Simulation summary

When AuSn (P63/mmc) is measured, the volume is 22.35 Å³/atom (diffraction). According to DFT (PBEsol), yuanjiangite (AuSn) has an average volume per atom of 23 Å^3/atom. At the DFT (PBEsol) level, Ba3STe2 [I4/mmm] shows an average volume per atom of 39 Å^3/atom. According to r2SCAN meta-GGA, Ta2Ni3Ir [R-3m] has an average volume per atom of 13 Å^3/atom. According to BLYP, Hf3Fe2Ni [P4/mmm] (+3% uniaxial strain along [100]) has an average volume per atom of 16 Å^3/atom. According to MACE-MPA-0 (machine-learned potential), magnesium iron oxide (MgFeO₄) [Pnc2] has an average volume per atom of 11 Å^3/atom. In the lab, GaS (P63/mmc) shows a volume of 21.57 Å³/atom (diffraction). At the sX-LDA level, 2H-gallium monosulfide shows an average volume per atom of 21 Å^3/atom. At the MS-PBEl level, strontium gold arsenide (SrAuAs) [P6̄m2] shows an average volume per atom of 25 Å^3/atom. At the DFT (PBEsol) level, Au₄Se₄Br₃F [P1] shows an average volume per atom of 27 Å^3/atom. According to DFT-LDA, strontium calcium telluride (Sr₂CaTe₃) [P3̄m1] has an average volume per atom of 33 Å^3/atom. According to r2SCAN meta-GGA, ordered Cd₀.₅Zn₀.₅S₀.₅Se₀.₅ [R3m] has an average volume per atom of 24 Å^3/atom. Experiment gives HgY (Pm-3m) a volume of 24.96 Å³/atom (diffraction). According to DFT (PBEsol), HgY intermetallic [Pm3̄m] has an average volume per atom of 25 Å^3/atom. At the rVV10 level, ordered ZrTiGe₀.₅Si₀.₅ [P4mm] (-1% (001) biaxial strain) shows an average volume per atom of 18 Å^3/atom.